First-principles data

[vdW-DF3-opt2] CsCl-type ScCu: lattice parameter a = 3.227 Å; vs lab value: a = 3.257 Å (experimental lattice constant quoted from earlier work)
[PBE0] GdFe3(BO3)4 in R32, on the r2SCAN+U structure: calculated bandgap energy = 4.54 eV
[HSE06+D3] AgI in F-43m: optical dielectric constant = 4.48; vs lab value: electronic permittivity = 4.72 (zinc blende)
[PBEsol] C40 NbSi2: lattice parameter a = 4.770 Å, c = 6.570 Å; vs lab value: a = 4.805, c = 6.603 Å (single crystal, single-crystal X-ray diffraction)
[revPBE+D3] filled skutterudite CeOs4P12: ΔEf = -0.76 eV atom⁻¹
[vdW-DF-cx] Sc3CrO6 in R-3: V/N = 11.2 Å³ per atom
[HSE06+D3] kotoite-type Ni3(BO3)2 (remark: D3 may have made this false; of the electrons alone, at long wavelengths): real part of the refractive index = 1.90, double refraction = 0.0577
[PBE0] LiBa4Ga5Se12 in P-42_1c: calculated Eg^dir = 3.54 eV
[LDA] KF in Fm-3m: optical dielectric constant = 2.10; vs lab value: electronic permittivity = 1.85 (square of refractive index)
[optB88-vdW] chalcopyrite CuAlSe2 in I-42d: lattice parameter a = 5.649 Å, c = 11.135 Å; vs lab value: a = 5.61, c = 10.92 Å (chalcopyrite, 298 K)
[QSGW with the vertex] Li2ZnSnSe4 in Pc, r2SCAN-optimized structure: calculated Eg^dir = 3.30 eV; vs lab value: band gap = 2.0 eV (monoclinic)
[HSE06] beta-MnS in F-43m: ΔEf = -1.21 eV atom⁻¹; vs lab value: formation enthalpy = -47.6 kcal/mol, or -1.03 eV/atom (β, sphalerite, 298 K)